Simulation summary

| Formula | Space group | Case | Method | E_vac − E_VBM [eV] | lab value |
|---|---|---|---|---|---|
| (100)-oriented RbMgSb surface | No. 129 | 7.3 Å film | DFT (LDA) | 3.8 | - |
| tin disulfide | - | two-dimensional (2D) nanosheet | DFT (LDA) | 6.9 | - |
| (001)-oriented calcium diselenite surface | No. 15 | 13.4 Å film | hybrid DFT (HSE06) | 7.3 | - |
| Cs2OsCl5Br | I4mm | (100) surface, 3.6 Å film | HSE12s | 6.3 | - |
| Ag2SO3 | P21/c | (001) surface, 9.4 Å film | hybrid DFT (HSE06) | 6.7 | - |
| (112̄0)-oriented Y₃C₂ surface | No. 164 | 7.2 Å film | DFT (PBEsol) | 2.4 | - |
| (100)-oriented ZrSnO₄ surface | No. 119 | 5.9 Å film | DFT (LDA) | 6.5 | - |
| (100)-oriented Ag₂AlBSe₄ surface | No. 82 | 5.8 Å film | HSE03 | 6.3 | - |
| (010)-oriented K₂Cd₃SnP₄ surface | No. 8 | 4.3 Å film | optB88-vdW | 3.5 | - |
| platinum diselenide | No. 166 | two-dimensional (2D) nanosheet, 1 layer | HSE06+D3 | 6.1 | - |
| (112̄0)-oriented MgPb₂S₂Se surface | No. 156 | 4.1 Å film | hybrid DFT (HSE06) | 5.7 | - |
| (010)-oriented silver indium telluride surface | No. 33 | 4.5 Å film | hybrid DFT (HSE06) | 6.0 | - |
| (010)-oriented orthorhombic zinc tin nitride surface | No. 33 | 10.1 Å film | HSE12s | 6.2 | - |
| (100)-oriented ordered Mg₀.₅Hg₀.₅S surface | No. 33 | 14.2 Å film | hybrid DFT (HSE06) | 6.6 | - |
| (112̄0)-oriented strontium titanate surface | No. 148 | 10.7 Å film | HISS | 7.3 | SrTiO3 (cubic perovskite, Pm-3m): ionisation energy = 7.5 eV ((001) face, photoelectron spectroscopy) |
| 2H-BaNiO3 | P63/mmc | (11-20) surface, 5.6 Å film | vdW-DF2 | 4.9 | - |